First-principles data

- ZrCr4N5 (I4/mmm, no. 139), cell parameters taken from ZrTi4N5: DFT (LDA) calculated band gap 0.00 eV
- wurtzite AlP (P6_3mc, no. 186): GW (G₀W₀@PBE) calculated band gap 2.78 eV; vs experiment: AlP (phase not stated): band gap = 2.45 eV (approximate)
- HfTiS4 (P-4m2, no. 115): GW (G₀W₀@PBE) calculated band gap 0.95 eV
- SnSSe (Cc, no. 9): DFT-HSE06 calculated band gap 2.52 eV; vs experiment: SnSSe (alloy, P-3m1): band gap = 1.59 eV (nanostructure, diffuse reflectance)
- GeSi2N4 (Pm, no. 6), at 1.5 GPa: DFT-PBEsol calculated band gap 3.73 eV
- GaVTe4 (P2/m), -1.5% uniaxial strain along [001]: DFT-HSE06 calculated band gap 0.00 eV
- GeC7 (P-43m, no. 215), (001)-plane biaxial strain: -1%: HSEsol calculated band gap 3.19 eV
- Na2CaH2Cl2 (P4/mmm, no. 123): HSE06@PBE calculated band gap 3.82 eV
- In3PAsSb (Cm, no. 8), (001)-plane biaxial strain: +2.25%: PBE+D3(BJ) calculated band gap 0.00 eV
- HgBr (I4/mmm, no. 139), +1.6% uniaxial strain parallel to [100]: optB88-vdW calculated band gap 1.77 eV
- pyrite-type RuS2, pyrite-type starting structure: r2SCAN+rVV10 calculated band gap 0.87 eV; vs experiment: band gap = 1.3 eV
- Sc2InGaN4 (P21/m), -0.8% biaxial strain in the (001) plane: PBE0 calculated band gap 3.28 eV
- Pt2Ni2SiGe3 (Pm), +3.6% uniaxial strain along [010], other dimensions held: RPBE calculated band gap 0.00 eV
- rock-salt AgCl (Fm-3m): r2SCAN+rVV10 calculated band gap 1.37 eV; vs experiment: band gap = 3.0 eV
- HfZrO4 (P21/m), -1% biaxial strain in the (010) plane: WC calculated band gap 4.10 eV
- In7P5As2 (R3m, no. 160), -1.2% uniaxial strain parallel to [0001]: WC calculated band gap 0.32 eV
- Sc2Ge2Te5 (P-3m1, no. 164), -4.5% uniaxial strain parallel to [1-100]: GLLB-SC calculated band gap 0.65 eV
- Li6CTe (P-6m2, no. 187): DFT-PBE calculated band gap 0.00 eV
- Pd3Nb2Se8 (Pbam, no. 55), (001)-plane biaxial strain: -2%: DFT-r2SCAN calculated band gap 0.62 eV
- SnTiSi2O8 (I-4m2, no. 119): DFT-HSE06 calculated band gap 4.52 eV
- PtNiSe2 (R3m, no. 160), cell parameters taken from PtNiTe2: r2SCAN+rVV10 calculated band gap 0.00 eV
- InAlSb2 (R3m), +6.75% shear strain between [1-100] and [0001]: DFT-r2SCAN calculated band gap 0.73 eV
- cubic SrSnO3 (Pm-3m), at 8 GPa: GW (G₀W₀@PBE) calculated band gap 3.75 eV; vs experiment: SrSnO3 (orthorhombic perovskite, Pnma) at ambient pressure: band gap = 4.27 eV (indirect)
- NiCu (Cmmm): r2SCAN+rVV10 calculated band gap 0.00 eV